Simulation summary

- orthorhombic HfBa2OS3 in Immm, No. 71: PBEsol average volume per atom 23.5 Å^3/atom
- TaMn in Pm-3m: PBEsol average volume per atom 13.9 Å^3/atom
- Sn2Si3Ge3 in Pm, +1% uniaxial strain along [001]: GFN1-xTB (tight binding) average volume per atom 25.2 Å^3/atom
- trigonal Al3PAs2 in P3m1, No. 156, +1% uniaxial strain along [1-100]: PET-OMAD-S (machine-learned potential) average volume per atom 22.1 Å^3/atom
- hexagonal GaMg in P-6m2, No. 187: WC average volume per atom 19.4 Å^3/atom; vs observed: GaMg (I41/a): volume 19.16 Å³/atom (diffraction)
- rhombohedral Zn2CdMg2O5 in R3m, No. 160: HSE06 average volume per atom 12.7 Å^3/atom
- orthorhombic AlIn3As2Sb2 in Cmm2, No. 35, -0.5% uniaxial strain along [010]: HSE06 average volume per atom 30.1 Å^3/atom
- tetragonal Ti4CN2 in I-4m2, No. 119: r²SCAN+D3(BJ)-ATM+SOC average volume per atom 10.9 Å^3/atom